First-principles data

K2SnGeTe4 (space group Fmm2) | hybrid DFT (HSE06) | E_f: -0.49 eV per atom
BaSrAu2Ga2Sn4 (space group Amm2) | PET-OMat-S (machine-learned potential) | volume per atom: 26.6 Å³ per atom
monocalcium aluminate (space group P2₁/m, No. 11) | HSE06+BSE | electron–hole binding energy of the lowest direct excitonic state: 0.938 eV | real part of the complex refractive index at 589 nm with excitonic effects: 1.786; vs measured: CaAl2O4 (P21/c): refractive index = 1.643 (at 589 nm)
Al4P2AsSb (space group I-4) | GFN1-xTB (tight binding) | min. optical phonon freq. at Γ (imag. as negative): 60.47 cm⁻¹
InAl₂Pd₉ (space group Immm, No. 71) | PET-MAD-S 1.6 (machine-learned potential) | G_VRH: 51.09 GPa | E_Hill: 137.5 GPa | highest Gamma-point phonon wavenumber of the calculated cell: 234.3 cm⁻¹ | ν_VRH: 0.345 | v_L (polycrystal): 4.567 km/s | polycrystalline transverse sound velocity: 2.220 km/s
Zn₂CdS₂Se (space group Imm2, No. 44) | DFT (r2SCAN) | cell parameter a: 3.948 Å | unit cell dimension b: 12.03 Å | lattice constant c: 5.641 Å | density: 4.789 g cm⁻³ | average distance from each atom to its closest neighbor: 2.388 Å
Cd₃MgSeTe₃ (space group R3m, No. 160), +1.2% shear deformation between [11-20] and [0001] | PET-OMat-S (machine-learned potential) | min. optical phonon freq. at Γ (imag. as negative): 23.95 cm⁻¹
SnCdCuAgSe₂S₂ (space group P1, No. 1) | DFT-PBEsol | polycrystalline transverse sound velocity: 1.851 km/s | Debye temperature Θ_D from the average sound velocity: 215.9 K
Mo₂SrO₄ (space group I4₁/amd, No. 141) | r2SCAN0 | theoretical minimum direct energy gap: 3.841 eV | maximum site-projected spin moment: 1.903 μB
SrBaAsI (space group R3m, No. 160) | optB88-vdW | E_f: -1.72 eV per atom
ZnCdMg₂Te₄ (space group Amm2, No. 38) | r2SCAN+rVV10 | volume per atom: 32.3 Å³ per atom
FeInB₂O₆ (space group R-3, No. 148), +2% uniaxial deformation along [11-20], cell otherwise fixed | hybrid DFT (HSE06) (remark: not the ground state) | net magnetic moment μ: 0.50 Bohr magnetons per atom
PtYLiSi (space group F-43m, No. 216) | DFT-PBEsol (remark: without LO-TO splitting) | highest optical phonon frequency at Γ: 353 cm⁻¹
silver zinc tin sulfide (space group I-42m, No. 121), +1.5% (001) biaxial strain, out-of-plane dimension fixed | DFT (r2SCAN) (remark: without LO-TO splitting) | highest optical phonon frequency at Γ: 324 cm⁻¹
Zr₆C₂B (space group P-31m, No. 162) | MACE-MPA-0 (machine-learned potential) (remark: without LO-TO splitting) | highest optical phonon frequency at Γ: 482 cm⁻¹
zinc-blende CdTe (space group F-43m), +1% uniaxial strain along [001] | PBEsol+D3(BJ) | strain energy E_s: 0.132 meV/atom | uniaxial stress σ (positive in tension): 0.228 GPa
BaMn2Bi2 (space group I4/mmm), at 2 GPa | BEEF-vdW | net magnetic moment μ: 0.00 Bohr magnetons per atom
InGa2AsSb2 (space group Cm) | LAK | theoretical band gap E_g: 0.24 eV
Hf₄AsSnN₂ (space group P-6m2, No. 187) | DFT-PBEsol | theoretical band gap E_g: 0.00 eV
PdNb₂ (space group P4/nmm, No. 129) | MS-PBEl | volume per atom: 16.8 Å³ per atom
Cd2Zn3STe4 (space group R3m) | PET-OMAD-S+D3(BJ) (machine-learned potential) | G_VRH: 10.15 GPa | E_Hill: 28.57 GPa | C11: 72.93 GPa | C12: 38.49 GPa | C13: 37.12 GPa | C33: 97.73 GPa
V₃CN₂ (space group Immm, No. 71) | HSE12s | average DOS within approximately ±0.2 eV of the Fermi level: 0.553 states/eV per atom
Zr₃SiO₈ (space group I-42m, No. 121) | hybrid DFT (HSE06) | theoretical band gap E_g: 5.68 eV
cesium sodium iron chloride double perovskite (space group Fm-3m, No. 225), +1.5% shear deformation between [001] and [110] | DFT-PBEsol (remark: without LO-TO splitting) | highest optical phonon frequency at Γ: 285 cm⁻¹; vs measured: unstrained Cs2NaFeCl6 (Fm-3m): highest zone-centre phonon = 299.7 cm⁻¹ (single crystal, 110 K, polarised Raman scattering)